DFT results

[MACE-MPA-0 (machine-learned potential)] lead titanium tin oxide Pb3Ti2SnO9 [Pm, #6]: formation energy = -2.2 eV per atom
[DFT-PBEsol] intermetallic ThSn [Pm-3m, #221]: formation energy = -0.5 eV per atom
[PBE+D3] InGaAsSb [Pmn21, #31] (remark: doubtful: it includes the strain energy of another functional's geometry): formation energy = -0.2 eV per atom
[SevenNet-l3i5 (machine-learned potential)] ordered Cd0.75Zn0.25O [Pmm2, #25]: formation energy = -1.1 eV per atom
[DFT-PBEsol] scandium titanium aluminum oxide ScTiAl2O6 [R3, #146]: formation energy = -3.1 eV per atom
[SevenNet-l3i5 (machine-learned potential)] ordered Hf0.5Ti0.5O2 [I41/a, #88]: formation energy = -3.3 eV per atom; vs observed: HfTiO4 (orthorhombic alpha-PbO2 type, disordered, Pbcn): formation enthalpy = -2034 kJ/mol (powder, 298 K, oxide-melt solution calorimetry with tabulated oxide enthalpies)
[PET-OMat-S (machine-learned potential)] platinum palladium silicide PtPdSi2 [Pmn21, #31]: formation energy = -0.6 eV per atom
[DFT (r2SCAN)] intermetallic Zr3Mo3Bi2 [R32, #155] (remark: doubtful: it includes the strain energy of another functional's geometry): formation energy = 0.0 eV per atom
[MACE-MPA-0 (machine-learned potential)] gold lead tin oxide Au2PbSnO4 [P-3m1, #164]: formation energy = -0.8 eV per atom
[SevenNet-0 (machine-learned potential)] cubic elpasolite Cs2LiLaBr6: formation energy = -2.0 eV per atom
[DFT (LDA)] intermetallic Mn5FeSn2 [Amm2, #38] (remark: doubtful: it includes the strain energy of another functional's geometry): formation energy = 0.2 eV per atom
[MS2] cubic Hf3N4 (remark: doubtful: it includes the strain energy of another functional's geometry): formation energy = -1.7 eV per atom
[PBE+D3(BJ)] calcium cadmium bromide CaCdBr4 [P2/m, #10]: formation energy = -1.7 eV per atom
[DFT-PBEsol] ordered W0.375Mo0.625 [Cmm2, #35]: formation energy = 0.0 eV per atom
[DFT-PBEsol] cadmium hafnium zirconium oxide Cd2HfZrO6 [P4/mmm, #123]: formation energy = -2.3 eV per atom
[DFT-PBE] Na2FCl [P4/mmm, #123] (remark: doubtful: it includes the strain energy of another functional's geometry): formation energy = -2.2 eV per atom